DFT results

DFT (PBE) run on TiB (space group Pnma), +3% biaxial strain in (100), no Poisson relaxation finished: computed band gap = 0.00 eV [measured: unstrained TiB (Pnma): band gap 0 eV (a metal, no gap)]
DFT (PBEsol) run on KCrAs (space group P4/nmm) finished: density = 3.432 g/cm³, mean distance to the nearest neighbour = 2.700 Å, lattice constant a = 3.800 Å, lattice constant c = 11.12 Å, mean distance from the Cr site to its 4 nearest neighbours = 2.446 Å
MS2 run on In3P2As (space group P3m1) finished: computed band gap = 0.59 eV
DFT (PBE) run on ordered GaP0.5As0.5 (space group P3m1) finished: computed smallest direct gap = 0.698 eV [measured: GaP0.5As0.5 (alloy, F-43m): smallest direct gap 2.04 eV (polycrystal, 1e+17 carriers per cm³, 300 K, electroreflectance)]
r2SCAN meta-GGA run on SnS, sheet (remark: doubtful: it relaxed to a cell whose proportions differ from the given one's by over 8%) finished: electron affinity = 3.08 eV
PBE0@PBE run on Si2CO6 (space group C222) finished: computed smallest direct gap = 8.902 eV
DFT (PBEsol) run on La2BiAlO6 (space group P4/mmm), external pressure of 3 GPa finished: lattice constant a = 4.127 Å, lattice constant c = 7.999 Å, density = 7.431 g/cm³, mean distance to the nearest neighbour = 2.101 Å, mean distance from the Bi site to its 6 nearest neighbours = 2.122 Å
DFT-LDA run on ReB4 (space group Immm), +2.25% (010) biaxial strain finished: density of states within about 0.2 eV of the Fermi level = 0.223 states/eV per atom
DFT (PBEsol) run on Y3C2I (space group P-3m1) finished: computed band gap = 0.20 eV
AM05 run on WMoN (space group R3m), external pressure of 1.5 GPa finished: density of states within about 0.2 eV of the Fermi level = 0.538 states/eV per atom, mean Fermi velocity = 4.122 10⁵ m/s
PBE+U run on Ba4CoNbO8 (space group Cmmm) finished: magnetic moment = 0.00 μB/atom
DFT (PBEsol) run on Sc2AlGaO6 (space group Cm) finished: formation energy = -2.97 eV/atom
DFT (PBEsol) run on BaSb2 (space group C2/m) finished: density = 5.979 g/cm³, mean distance to the nearest neighbour = 3.179 Å, lattice constant a = 9.548 Å, lattice constant b = 4.572 Å, lattice constant c = 4.893 Å, β of the conventional cell = 97.97 °
DFT (PBE) run on GeS (space group R3m) finished: volume = 21.1 Å³/atom [measured: GeS (Pnma): volume 20.48 Å³/atom (diffraction)]
SevenNet-l3i5 (machine-learned potential) run on CdScAlTe4 (space group I-4) finished: elastic constant C44 = 13.49 GPa, Poisson's ratio (Hill average) = 0.291, longitudinal speed of sound in a polycrystal = 2.795 km/s, transverse speed of sound in a polycrystal = 1.517 km/s, elastic Debye temperature = 153.4 K
revPBE run on ScCu2InO4 (space group P2/m), -1% (001) biaxial strain finished: volume = 13.9 Å³/atom
DFT (PBEsol) run on Pt3PdGe2Si2 (space group Pm), under uniaxial strain of +1.6% in the [001] direction, other dimensions fixed finished: density of states within about 0.2 eV of the Fermi level = 0.258 states/eV per atom, energy relative to the unstrained cell = 2.776 meV/atom, uniaxial stress, positive in tension = 3.812 GPa
DFT (PBE) run on HfSiO4 (space group I-4m2) finished: volume = 11.5 Å³/atom [measured: HfSiO4 (I41/amd): volume 10.73 Å³/atom (diffraction)]
r2SCAN meta-GGA run on Fe2CoPd (space group P4/mmm), -4.5% biaxial strain in (001), no Poisson relaxation finished: magnetic moment = 1.99 μB/atom
CHGNet 0.3.0 (machine-learned potential) run on HfWO5 (space group Pm), +3% biaxial strain in (100), no Poisson relaxation finished: energy relative to the unstrained cell = 28.00 meV/atom, mean in-plane stress, positive in tension = 10.08 GPa
rVV10 run on fluorite-type NiSi2 finished: bulk modulus = 134 GPa
DFT (PBEsol) run on FeB-type YNi, +0.8% (001) biaxial strain finished: density of states within about 0.2 eV of the Fermi level = 0.750 states/eV per atom, energy relative to the unstrained cell = 0.822 meV/atom, mean in-plane stress, positive in tension = 0.846 GPa
DFT-LDA run on nevskite (BiSe) (remark: doubtful: it includes the strain energy of another functional's geometry) finished: formation energy = -0.30 eV/atom [measured: formation enthalpy -44 kJ/mol (298.15 K, solution calorimetry)]
DFT-LDA run on ordered W0.25Mo0.75N (space group P-6m2) finished: formation energy = -0.78 eV/atom
HSE06 hybrid DFT run on HfZrSn2Se8, sheet finished: computed band gap = 1.32 eV
DFT (PBE) run on MgCdSSe (space group P3m1), -0.8% (10-10) biaxial strain finished: energy relative to the unstrained cell = 0.756 meV/atom, mean in-plane stress, positive in tension = -0.575 GPa
DFT (PBE) run on Li5BiO (space group F-43m) finished: computed band gap = 0.22 eV
LDA (VWN) run on Pt2Ni2Ga3Al3 (space group Pm) finished: computed band gap = 0.00 eV
DFT (PBEsol) run on AlGaSbAs (space group Cm) finished: bulk modulus = 59 GPa
DFT (PBEsol) run on YPaO4 (space group I41/amd) finished: hole mass (harmonic mean over directions) = 1.137 m_e, shear modulus (Hill average) = 89.22 GPa, Young's modulus (Hill average) = 234.4 GPa, elastic constant C11 = 399.1 GPa, elastic constant C12 = 105.3 GPa
r2SCAN meta-GGA run on Cs2Li4Fe2O5 (space group P21/c) finished: magnetic moment = 0.00 μB/atom
DFT-LDA run on Tl2TiF6 (space group P-3m1), same cell size and shape as Cs2TiF6 finished: computed band gap = 4.12 eV